Calculated properties

| compound | space group | case | method | remark | result | expt. |
|---|---|---|---|---|---|---|
| 4H-Ge | P63/mmc | +0.75% biaxial strain in the (10-10) plane | MACE-MPA-0 (machine-learned potential) | without LO-TO splitting | highest-frequency Γ mode without LO–TO splitting 270 1/cm | unstrained Ge (diamond, Fd-3m): highest zone-centre phonon = 300.7 cm⁻¹ (single crystal, 298 K, Raman scattering) |
| CaHoMn2O6 | Pmn21 | - | PBE+U | - | unit-cell parameter a 7.526 Å; unit-cell edge length b 5.556 Å; c 5.336 Å | - |
| rhombohedral WS₂ | - | - | PET-OMAD-S+D3(BJ) (machine-learned potential) | without LO-TO splitting | highest-frequency Γ mode without LO–TO splitting 432 1/cm | WS2 (P63/mmc): highest zone-centre phonon = 438.3 cm⁻¹ (powder, 300 K, infrared reflectance) |
| zinc-blende BAs | - | - | GFN1-xTB (tight binding) | - | Poisson's ratio from the Hill-averaged bulk and shear moduli 0.179; Vickers hardness (empirical model) 19.48 GPa; longitudinal acoustic velocity (polycrystalline average) 7.779 km/s; speed of sound (shear waves, polycrystal) 4.864 km/s; Debye temperature Θ_D from the average sound velocity 677.5 K | Poisson's ratio = 0.22 (cubic), Knoop hardness = 1900 kgf/mm², or 18.63 GPa (sphalerite), Debye temperature = 800 K (zincblende) |
| rhombohedral PtNiTe₂ | R3m, #160 | (0001) in-plane biaxial strain of +1% | LDA | - | electronic DOS in a window of about ±0.2 eV centered on the Fermi energy 0.512 states/eV per atom; average Fermi velocity 6.881 10⁵ m/s; strain energy per atom 2.056 meV per atom; average in-plane stress (tensile positive) 1.639 GPa | - |
| trigonal HgZnS₂ | P3m1, #156 | - | PBEsol | - | atomic volume 22.2 Å³/atom | - |
| tetragonal Ru₄RhCoAl₆ | P4mm, #99 | (001) in-plane biaxial strain of +0.75% | PBEsol | - | unit-cell parameter a 4.216 Å; c 8.821 Å; volumetric mass density 7.710 g/cm^3; mean nearest-neighbor separation 2.562 Å; shortest Rh–neighbor distance in the first coordination shell 2.581 Å; longest Rh–X distance (X = first-shell neighbor) 2.587 Å | - |
| BiCl3 | - | sheet, -1.2% biaxial strain in its plane | PBEsol+D3 | - | valence band maximum below the vacuum level 7.58 eV | - |